formula; symmetry; system; experiment; functional; remark; result
Sn2As; P-3m1; -; -; r2SCAN+rVV10; -; "shear modulus μ 22 GPa; Young's modulus E 59 GPa"
Be2VN3; Cmc21; -; -; HSEsol; -; magnetic moment 0.00 Bohr magnetons per atom
SbTeI; C2/m; temperature: 300; -; Boltzmann equation in r2SCAN+rVV10; -; "mean phonon thermal conductivity κph at room temperature calculated using r2SCAN with van der Waals corrections 1.14 W/m·K; smallest principal value of the lattice thermal conductivity tensor at room temperature from the Boltzmann transport equation with r²SCAN 0.45 W/m·K; ratio of κL in the most conductive direction to that in the least conductive at room temperature (Boltzmann transport, r²SCAN) 4.83; r2SCAN BTE mode-averaged phonon linewidth normalized by frequency at room temperature 2.82 %; fraction of the phonon thermal conductivity carried by interband tunneling at room temperature (r2SCAN BTE) 5.66 %"
(211)-oriented Ag3Ge2Si3P6 surface; I-43m; -; -; r2SCAN+rVV10; may be polar; γ_surf 1.22 J m-2
TaOsP; F-43m; -; -; a learned potential, harmonic, on a structure that the potential relaxed and DFT didn't; -; "MLIP-predicted lowest ω_opt(Γ) (< 0 if imaginary) 76 cm^-1; MLIP highest zone-center phonon frequency without the non-analytical correction 321 cm^-1; lowest phonon frequency at cell-doubling wavevectors from a machine-learning potential (negative if imaginary) -73 cm^-1; MLIP minimum phonon frequency ω_min (negative if imaginary, otherwise 0) -90 cm^-1; highest phonon frequency from a machine-learned interatomic potential 325 cm^-1"
CaMg(TeO3)2; P2_1/c; -; -; DFT (r2SCAN); -; "shear modulus μ 47 GPa; Young's modulus E 119 GPa"
CuSc2AsSe2; R3m; wavelength: 248; -; HSE06 with independent particles, at long wavelengths; -; "n(0) (HSE06, IPA) 3.24; long-wavelength birefringence in the independent-particle approximation with HSE06 bands 0.023"
W6Mo; R-3m; (21-37) surface; -; r2SCAN+D4; -; γ_surf 3.92 J m-2
α-Zr; P6_3/mmc; -; volume 23.28 Å³/atom (diffraction); DFT (r2SCAN); -; mean atomic volume 23.5 Å3/atom
BaS2; C2/c; element: Ba; -; r2SCAN, harmonic; -; one-dimensional root-mean-square displacement of barium at 298 K from r2SCAN 0.118 Å
RbCo2As2; I4/mmm; -; -; DFT (r2SCAN); -; mean atomic volume 20.2 Å3/atom
InGa12AlN14; Pmc2_1; -; -; perturbation theory (r2SCAN); -; ε∞ (AMSET input) 5.5
Cs5NiO2(O2)2; P-1; -; -; r2SCAN+U; the magnetic order is undecided; "maximum atomic magnetic moment μ_max 0.80 μ_B; magnetisation μ0M 0.04 T; min(E_non-FM) − EFM 0.0 meV per magnetic atom"
(11-20)-oriented PdPb surface; P6_3/mmc; -; -; DFT (r2SCAN); -; γ_surf 0.82 J m-2
BaHgS2; Pnma; temperature: 300; -; Boltzmann equation in PET-OMat, on a structure that the potential relaxed and DFT didn't; -; "off-diagonal fraction κOD/κL at room temperature (phonon Boltzmann transport, MLFF) 15.19 %; four-phonon scattering rate normalized to the total rate for heat-carrying phonons at room temperature (BTE with MLP force constants) 17.1 %; phonon MFP at 50% of cumulative κL at room temperature from the Boltzmann transport equation with an MLIP 4.1 nm; κph(300 K) along a from Boltzmann transport with a machine-learned force field 0.52 W/m·K; lattice thermal conductivity along the b axis at room temperature from the Boltzmann transport equation with a machine-learning potential 1.29 W/m·K; κph ∥ c (300 K, BTE, ML potential) 0.46 W/m·K"
Li2SrPbV2O8; P-4; -; -; DD-RSH-CAM with spin-orbit coupling; -; calculated band-gap energy 5.64 eV